With r²SCAN+rVV10, we obtain for cubic P [Pa-3] a V/N of 35 Å³/atom. Experimentally, P (Cmce) has a volume of 19.03 Å³/atom (293 K, diffraction).